Calculated properties

Task: estimate the PET-OMAD-S (machine-learned potential) result for trigonal Ba3S2Te in P-3m1.
Answer: atomic volume 34.9 A^3/atom

Q: What does LDA give for Ca2CuAl3 in R-3m?
A: The formation energy from the elements is -0.34 eV/atom.

Q: What does HSE06 give for rhombohedral AgLaPtAu in R3m?
A: The calculated energy gap is 0.00 eV.

Task: estimate the LDA result for rhombohedral Zn2STe in R3m.
Answer: calculated energy gap 0.32 eV
When ZnS0.5Te0.5 (alloy) is measured, the band gap is 2.36 eV.

Q: What does DD-RSH-CAM+SOC give for tetragonal zirconium(IV) oxide in P42/nmc?
A: The calculated smallest direct gap is 6.878 eV.
When ZrO2 (tetragonal, P42/nmc) is measured, the smallest direct gap is 5.87 eV (film, nanostructure, 5 nm layers in Al2O3 nanolaminate, Al2O3 absorption subtracted, optical transmission and reflection).

Q: What does PBEsol give for trigonal YBiO2S in P3m1?
A: The harmonic mean of the directional hole effective masses is 0.639 m_e, the shear modulus (VRH average) is 53.85 GPa, the isotropic Young's modulus in the Voigt–Reuss–Hill (VRH) scheme is 140.1 GPa, the C11 is 176.7 GPa and the C12 is 87.62 GPa.

Task: estimate the OFR2 result for gurimite (barium orthovanadate).
Answer: formation energy from the elements -3.02 eV/atom

Task: estimate the PBEsol result for Hf3ZrC4 in P4/mmm.
Answer: atomic volume 12.3 A^3/atom

Q: What does PBEsol give for tetragonal Rb4TeSe in P4/mmm?
A: The shear modulus (VRH average) is 6.29 GPa, the isotropic Young's modulus in the Voigt–Reuss–Hill (VRH) scheme is 16.39 GPa, the C11 is 21.92 GPa, the C12 is 10.43 GPa and the C13 is 9.12 GPa.

Q: What does PBEsol give for Mg2AlGa3O8 in R-3m (+1.5% shear strain between [11-20] and [1-100])?
A: The static εr is 9.8.

Q: What does r²SCAN give for Ba2SnPbO6 in C2/m?
A: The formation energy from the elements is -2.18 eV/atom.

Q: What does SevenNet-0 (machine-learned potential) give for Nb3VZn2C2 in P3m1?
A: The atomic volume is 14.2 A^3/atom.

Task: estimate the r²SCAN result for tetragonal Ag2ZnSe4 in I41/a (remark: without LO-TO splitting).
Answer: top zone-centre optical mode 235 cm-1

Q: What does v2-sregTM give for monoclinic GaAl3N2As2 in Cm?
A: The average DOS within approximately ±0.2 eV of the Fermi level is 0.032 states/eV per atom.

Q: What does BEEF-vdW give for NiSi2 in Fm-3m (+2% uniaxial strain along [110])?
A: The atomic volume is 13.5 A^3/atom.
In experiments on unstrained NiSi2 (Fm-3m), the volume is 13.17 Å³/atom (diffraction).

Task: estimate the r²SCAN result for orthorhombic TaMoPd2 in Cmmm.
Answer: average DOS within approximately ±0.2 eV of the Fermi level 0.649 states/eV per atom, mean Fermi velocity ⟨vF⟩ 4.292 10⁵ m/s, Drude plasma energy ħω_p averaged over directions 5.353 eV and product of resistivity and electron mean free path, averaged over directions 9.689 10⁻¹⁶ Ω m²